Calculated properties

[DFT (r2SCAN)] Zn2N (Pnnm): calculated band gap = 0.0 eV
[hybrid DFT (HSE06)] arsenopyrite-type IrN2, +1.5% [100] uniaxial strain: longest distance from N to its first shell of neighbours = 1.417 Å, mean transverse strain = -0.259 %
[DFT (r2SCAN)] α-Sn: lattice constant a = 6.568 Å, density = 5.564 g/cm³, mean distance to the nearest neighbour = 2.844 Å, shortest distance from Sn to its first shell of neighbours = 2.844 Å, longest distance from Sn to its first shell of neighbours = 2.844 Å; vs experiment: a = 6.489 Å (alpha), density 5.85 g/cm³ (α)
[PET-OMAD-S (machine-learned potential)] Si6CSn3Ge2 (C2): volume = 21 Å³/atom
[DD-r2SCANH] BaZnO2 (Cmcm): calculated smallest direct gap = 4.915 eV
[MGGAC] RhAl2Au3S6 (C2/m) (remark: doubtful): hole mass (harmonic mean over directions) = 0.703 m_e
[hybrid DFT (HSE06)] Ga2AlPBi2 (I-4m2): density of states within about 0.2 eV of the Fermi level = 0.008 states/eV per atom
[DFT (r2SCAN)] cubic InN: lattice constant a = 5.004 Å, density = 6.828 g/cm³, mean distance to the nearest neighbour = 2.167 Å, mean distance from N to its 4 nearest neighbours = 2.167 Å; vs experiment: a = 4.98 Å (3C, 298 K), density 6.97 g/cm³ (cubic, X-ray)
[hybrid DFT (HSE06)] Sn4Cu2Bi (R-3m): calculated band gap = 0.0 eV
[r2SCAN-L] AgAu (Pmma): density of states within about 0.4 eV of the Fermi level = 0.282 states/eV per atom, Drude plasma energy (mean over directions) = 8.058 eV, resistivity times mean free path, ρλ (mean over directions) = 10.11 10⁻¹⁶ Ω m²; vs experiment: Au0.5Ag0.5 (alloy, Fm-3m): plasma energy 9.02 eV (film, Drude term of a Drude plus two-critical-point model)
[MS-PBEl] Pt6VTa (Cmmm), +2.4% isotropic strain within the (001) plane: density of states within about 0.2 eV of the Fermi level = 0.597 states/eV per atom, spin polarisation near the Fermi level = 23.69 %, largest spin moment on one atom = 1.389 μB, energy relative to the unstrained cell = 27.45 meV/atom, mean in-plane stress, positive in tension = 11.94 GPa
[MACE-MPA-0 (machine-learned potential)] Zn2Rb2OS2 (C2/m): volume = 23 Å³/atom
[PET-OMat-S (machine-learned potential)] L-Mg2NF, +2% isotropic strain within the (110) plane: mean lattice thermal conductivity at 300 K = 10.79 W/(m K), lattice thermal conductivity across the c axis at 300 K = 11.99 W/(m K), lattice thermal conductivity along the c axis at 300 K = 8.393 W/(m K), mean lattice thermal conductivity at 300 K with a single isotope of each element = 10.95 W/(m K)
[DFT (r2SCAN)] Al2Ga3N4P (Cm): volume = 12 Å³/atom
[r2SCAN+SOC] double perovskite WZnBa2O6, +1.2% isotropic strain within the (110) plane: energy relative to the unstrained cell = 3.133 meV/atom, mean in-plane stress, positive in tension = 3.061 GPa
[hybrid DFT (HSE06)] BiSnIn2Ni (P3m1) (remark: without LO-TO splitting): highest zone-center phonon frequency = 198 cm-1